Within hybrid DFT (HSE06), Zn substituting for Mg in akimotoite (magnesium metasilicate) (1-in-8 replacement) is found to have a theoretical largest energy gap near the Fermi level of 7.651 eV and a theoretical energy gap between occupied and unoccupied states of 7.651 eV. Experimentally, undoped MgSiO3 (enstatite, Pbca) has a band gap of 8.8 eV (300 K, normal-incidence specular reflectance).
Pb substituting for Sn (site 2 of 5) in Sn₇ZnO₈ (space group Amm2) (1-in-14 replacement) was studied in RS-DDH, where its theoretical largest energy gap near the Fermi level equals 1.381 eV and its theoretical energy gap between occupied and unoccupied states equals 1.381 eV.
A neutral Zn interstitial in Cd2Zn6S5Se3 (space group P3m1) (48-atom cell) was studied in BEEF-vdW (remark: doubtful: the cells may differ in a second way, such as a distortion that only some of them made, so their differences needn't come from the stated change), where its theoretical largest energy gap near the Fermi level equals 0.830 eV and its theoretical energy gap between occupied and unoccupied states equals 0.000 eV.
Within DSH, Si substituting for O (next to 1 Sn and 2 Ti) in Sn₂TiO₄ (space group P4₂/mbc) (1-in-16 replacement) is found to have a theoretical largest energy gap near the Fermi level of 1.566 eV and a theoretical energy gap between occupied and unoccupied states of 1.566 eV. Experimentally, Sn2TiO4 (P42/mbc) has an optical gap of 1.5 eV (roughly, the onset of the photovoltage, at an unstated temperature, by surface photovoltage spectroscopy, on a powder).
Within v2-sregTM, ordered CsNa₀.₅Li₀.₅Te (space group P4̄m2) is found to have a theoretical largest energy gap near the Fermi level of 2.354 eV and a theoretical energy gap between occupied and unoccupied states of 2.354 eV.
CaB₂GeO₆ (space group R3̄) was studied in hybrid DFT (HSE06), where its theoretical largest energy gap near the Fermi level equals 6.725 eV and its theoretical energy gap between occupied and unoccupied states equals 6.725 eV.
Ba3Zn2P4 (space group C2/m) was studied in HISS, where its theoretical largest energy gap near the Fermi level equals 0.442 eV and its theoretical energy gap between occupied and unoccupied states equals 0.442 eV.
Si substituting for Ge (site 2 of 2) in HfGe₃O₈ (space group C2/m) (1-in-9 replacement) was studied in DFT (PBEsol), where its theoretical largest energy gap near the Fermi level equals 2.061 eV and its theoretical energy gap between occupied and unoccupied states equals 2.061 eV.